Simulation summary

Formula, Symmetry, Case, experiment, Functional, Remark, Electron work function [eV]
monoclinic TaMnSi4(100) surface, C2/m, 3.9 Å film, -, GGA-PBEsol, -, 4.62
rhombohedral Mg2Sn2As3(11-20) surface, R3m, 10.1 Å film, -, LDA, -, 4.45
Ti2PtPdSi2, Pmn21, "(100) surface, 7.6 Å film", -, GGA-PBE, -, 4.49
bcc In(110) surface, -, 15.7 Å film, "In (tetragonal, In type, I4/mmm): work function = 4.08 eV", PW91, -, 3.98
KHg2, -, "(110) surface slab, about 9 Å thick, with Zn for the outermost Hg", -, WC, doubtful, 2.84
orthorhombic ZrRuSi2(010) surface, Pmc21, 14.1 Å film, -, r²SCAN, -, 3.00
cubic Mo(001) surface, Im-3m, 9.5 Å film, "work function = 4.5 eV (single crystal, (001) face, thermionic emission)", GGA-PBE, -, 3.85
monoclinic W2MoSi4Ge2(001) surface, C2, 13.4 Å film, -, GGA-PBEsol, -, 4.45
trigonal Te(10-11) surface, P3221, 8.5 Å film, Te (P3121): work function = 4.95 eV, GGA-PBE, -, 4.52
monoclinic NbWS4, Cm, "nanosheet, 1 layer", -, PBE+D3(BJ), -, 5.84
WGeSi, -, "(110) surface slab, about 9 Å thick, with Sn for the outermost Ge", -, GGA-PBEsol, -, 4.49
Ni3Sn4, C2/m, "(001) surface, 10.2 Å film", -, GGA-PBE, -, 4.27
tetragonal CaCO(100) surface, I4mm, 5.4 Å film, -, GGA-PBEsol, -, 2.63
YInN2, P4/mmm, "(110) surface, 7.2 Å film", -, GGA-PBEsol, -, 3.84
WC-type MoN, P-6m2, "(11-20) surface, 8.6 Å film", MoN (phase not stated): work function = 5.33 eV (capacitor top electrode material), GGA-PBEsol, -, 4.25
Zr2SiGe, P21/m, "(010) surface, 3.9 Å film", -, LDA, -, 3.86
HfSnS2Se2, -, nanosheet, -, HSE06, "doubtful: the step to a band edge, which was taken from another method's bands, may not hold here", 6.23
tetragonal RuAl2(100) surface, I4/mmm, 15.6 Å film, -, RPBE, -, 3.97
Fe3PtNi2, Cmmm, "(100) surface, 3.7 Å film", -, GGA-PBE, -, 4.68
cubic Li2AgIn(110) surface, F-43m, 9.2 Å film, -, GGA-PBEsol, -, 3.96
tetragonal Th2Al(101) surface, I4/mcm, 9.0 Å film, -, GGA-PBEsol, -, 3.35
SrGa2H2, P-3m1, "(11-20) surface, 8.9 Å film", -, WC, -, 3.41
orthorhombic HfVSi4(010) surface, Amm2, 5.4 Å film, -, vdW-DF-C09, -, 4.43
orthorhombic CoCuGaAs(010) surface, Pmn21, 17.3 Å film, -, GGA-PBEsol, -, 4.51
rhombohedral CoPtSi4(11-20) surface, R-3m, 3.9 Å film, -, GGA-PBE, -, 4.72
Pb2SSe, R-3m, "(11-20) surface, 6.4 Å film", -, PBE+rVV10L, -, 4.34
orthorhombic MgYRu(010) surface, Cmcm, 9.1 Å film, -, GGA-PBEsol, -, 3.40
monoclinic ordered Zr0.5Ti0.5Se2, P2/m, "nanosheet, 2 layers", -, PBE+D3(BJ), -, 5.34
SnPb2Si3Ge6, P31m, "(10-10) surface, 6.2 Å film", -, r²SCAN, -, 4.11
monoclinic Nb6C5, C2/m, "(110) surface, 4.5 Å film", -, GGA-PBE, -, 3.26
Ga, Cmce, "(010) surface, 11.5 Å film", Ga (Cmce): work function = 4.12 eV (photoelectric), r2SCAN+D3(BJ), -, 4.65
tetragonal LiAg(001) surface, I41/amd, 6.0 Å film, -, GGA-PBE, -, 3.28